Q: What does HSE06 give for lead aluminum tantalum oxide (Pb₂AlTaO₆) [Fm3̄m, No. 225]?
A: The theoretical minimum direct energy gap is 3.779 eV.

Q: What does HSEsol+SOC give for gallium aluminum nitride (Ga₃AlN₄) [R3m, No. 160] (uniaxial [112̄0] strain of +1.6%)?
A: The theoretical minimum direct energy gap is 3.442 eV, the strain energy per atom is 2.669 meV/atom and the uniaxial tensile stress (negative in compression) is 4.856 GPa.
When Ga3AlN4 (alloy, P63mc) is measured, the band gap is 3.95 eV (film, 106 nm, 300 K, spectroscopic ellipsometry).

Q: What does HSE06 give for GaAl₂As₂Sb [I4̄m2, No. 119]?
A: The theoretical minimum direct energy gap is 1.747 eV.

Q: What does r2SCAN+D3(BJ) give for K2AuAgS2 [C2/m]?
A: The theoretical minimum direct energy gap is 1.923 eV.